Calculated properties

With r²SCAN+U, we obtain for TlFeF4 (C2/c) a ΔEf of -2.45 eV atom⁻¹.

With r2SCAN, we obtain for K3Pd4F12 (#123) a ΔEf of -1.98 eV atom⁻¹.

Calculations on GaSBr (#173) with PBE yield a ΔEf of -0.78 eV atom⁻¹.

With r2SCAN, we obtain for Eu3S2F4 (#139) a ΔEf of -3.40 eV atom⁻¹.

With r2SCAN, we obtain for VB2N2 (#194) a ΔEf of -0.51 eV atom⁻¹.

In experiments on ScRh (Pm-3m), the formation enthalpy is -189 kJ/mol (powder, direct synthesis calorimetry). With r2SCAN, we obtain for B2 ScRh (#221) a ΔEf of -1.08 eV atom⁻¹.

Calculations on Rb4Mn3F12 (#141) with r²SCAN+U yield a ΔEf of -3.01 eV atom⁻¹.

Calculations on NiWN2 (#187) with PBE yield a ΔEf of -0.09 eV atom⁻¹.

With r2SCAN, we obtain for EuCr2Si2 (#139) a ΔEf of -0.39 eV atom⁻¹.

With r²SCAN+rVV10, we obtain for CuPt-ordered Ga2AsP (#160) a ΔEf of -0.47 eV atom⁻¹.

Calculations on LiVCl3 (#161) with r²SCAN+U yield a ΔEf of -1.76 eV atom⁻¹.

Calculations on MgFe2As2 (#11) with r2SCAN yield a ΔEf of -0.26 eV atom⁻¹.